First-principles data

Crystal  Symmetry  Case  Theory  Volume [Å³/atom]  measured
FeNbF6 (iron niobium fluoride)  Fm-3m, #225  -  PBEsol  16  FeNbF6 (R-3): volume 14.92 Å³/atom (diffraction)
Ga4Al4P5As3  Pmm2  at 4 GPa  SevenNet-0 (machine-learned potential)  21  -
SiSeS  P2/m, #10  -  MACE-MPA-0 (machine-learned potential)  20  -
Mo2Cr2C3 (molybdenum chromium carbide)  C2/m, #12  -1.5% uniaxial strain along [010]  PBEsol  10  -
PtSi2O4  P21/c, #14  -  r2SCAN+rVV10  10  -
ordered Ge1.25Si1.75C  Pm, #6  -  r²SCAN  16  -
LiCuSe (lithium copper selenide)  P63/mmc, #194  -  LDA  16  -
beta-Ca3N2  -  -  PBEsol  18  -
WV2O6 (tungsten vanadium oxide)  P42/mnm, #136  -  PET-OMat-S (machine-learned potential)  11  volume 10.55 Å³/atom (diffraction)
C8H20Cu2I2N4S4  P-1, #2  at 0.5 GPa  MACE-MPA-0+D3(BJ) (machine-learned potential)  12  C8H20Cu2I2N4S4 (P-1) at ambient pressure: volume 12.75 Å³/atom (296 K, diffraction)
intermetallic NbMoCo4  F-43m, #216  -  r²SCAN  12  -
bixbyite Mn2O3  Ia-3, #206  -  SevenNet-0 (machine-learned potential)  11  volume 10.44 Å³/atom (diffraction)
Ag2CuIn  P3m1  at 8 GPa  PBEsol  16  -
intermetallic Co2AgCuAl6  P3m1, #156  at 12 GPa  r²SCAN  14  -
HfRh4In2Si (hafnium rhodium indium silicide)  P4/mmm, #123  -2% biaxial strain in the (001) plane  r²SCAN  15  -
intermetallic LaY4  Cmmm, #65  -  MS-PBEl  34  -
intermetallic HfNi3  Pmmn, #59  -  SevenNet-l3i5 (machine-learned potential)  13  -
intermetallic CdTaNi2  P4/mmm, #123  -  HSEsol  14  -
Si6CSn4Ge  P1, #1  -  PBEsol  22  -
intermetallic FeGaAl  I4mm, #107  at 4 GPa  r2SCAN+rVV10  12  -
ordered GeSe0.25Te0.75  Pm, #6  -1.6% uniaxial strain along [100]  r2SCAN+rVV10  26  -
intermetallic WRhNi2  I4/mmm, #139  -1.5% biaxial strain in the (100) plane  AM05  12  -
CsZnP (cesium zinc phosphide)  P-6m2, #187  -1.6% uniaxial strain along [1-100]  PET-OMAD-S (machine-learned potential)  27  -
intermetallic Hf4MnFe3  P4/mmm, #123  at 4 GPa  r²SCAN  15  -